Computed values

Compound	Space group	Case	Method	Result	measured
AgInTeS	I2_12_12_1	+1% axial strain in the [100] direction	HSE06@PBE	calculated smallest direct gap 1.063 eV	-
Ag2HgSiSTe3	Cm	-	r2SCAN	calculated smallest direct gap 0.634 eV	-
InAl4As4Sb	I-4m2	under 2 GPa pressure	r2SCAN	calculated smallest direct gap 1.375 eV	-
ScBr2I	C2/m	+2.4% biaxial strain in the (001) plane, other dimensions held	HSE06+D3	calculated smallest direct gap 3.953 eV; hole mass (harmonic mean over directions) 0.892 m_e; energy relative to the unstrained cell 5.104 meV/atom; mean in-plane stress, positive in tension 0.988 GPa	-
Mg3Hg2Se2Te3	Imm2	-	DD-r²SCANH	calculated smallest direct gap 1.596 eV	-
Li2C2N2SeS	Pm	-	SCAN0	calculated smallest direct gap 6.254 eV	-
Cd2ZnS2Te	P3m1	-1.5% uniaxial strain along [1-100]	HSE12s	calculated smallest direct gap 0.452 eV	-
Sr2ScNbO6	I4/m	on the lattice of Sr2FeNbO6	GW (G0W0 from r²SCAN)	calculated smallest direct gap 4.987 eV	-
AgH4C2N3O2	P2_1/c	-	HSE06+D3(BJ)	calculated smallest direct gap 3.815 eV	-
C6H4BrNO3	P21/c	at 2 GPa	r²SCAN+D3(BJ)	calculated smallest direct gap 1.526 eV	-
lead magnesium zinc selenide (PbMgZnSe3)	P3m1	at the lattice parameters of PbCdZnSe3	LDA	calculated smallest direct gap 1.327 eV	-
Na2HPSe4	P1	at the lattice parameters of Cu2HPSe4	LC-ωPBE	calculated smallest direct gap 7.474 eV	-
La2GeBr2	R-3m	at the lattice parameters of La2SnBr2	DD-r²SCANH	calculated smallest direct gap 1.447 eV	-
Cs2InF5	P4/mmm	-	RS-DDH	calculated smallest direct gap 9.837 eV	-
BaCu2SnS4	I222	at 2 GPa	PBEsol	calculated smallest direct gap 0.578 eV	BaCu2SnS4 (P31) at ambient pressure: band gap = 2.05 eV
lead hafnium oxide (Pb2HfO4)	I4/mmm	under 12 GPa pressure	HSE06	calculated smallest direct gap 2.738 eV	-
In2AlPAs2	P3m1	under 3 GPa pressure	revPBE0	calculated smallest direct gap 2.112 eV	-
copper zirconium sulfide (Cu2ZrS3)	P2_1/m	-	LDA	calculated smallest direct gap 0.507 eV	-
indium sulfide (In6S7)	P2_1/m	+0.8% axial strain in the [010] direction	HSE06	calculated smallest direct gap 0.824 eV	unstrained In6S7 (P21/m): band gap = 0.64 eV (single crystal, electrical conductivity and Hall coefficient against temperature)
magnesium titanium oxide (Mg6TiO8)	Fm-3m	+2% [001] uniaxial strain, lateral dimensions fixed	CAM-B3LYP	calculated smallest direct gap 8.798 eV; energy relative to the unstrained cell 2.992 meV/atom; uniaxial stress, positive in tension 4.670 GPa	-
delafossite YCuO2	R-3m	-	B1WC	calculated smallest direct gap 4.001 eV	-
hexagonal WSi2	-	+1% axial strain in the [0001] direction	r2SCAN	calculated smallest direct gap 0.806 eV	-
magnesium aluminum phosphide (Mg3Al2P4)	C2/c	under 3 GPa pressure	DD-PBE0	calculated smallest direct gap 2.017 eV; median energy of the optical transitions 5.169 eV	-
SiTe	Cm	-	MN15	calculated smallest direct gap 2.162 eV	-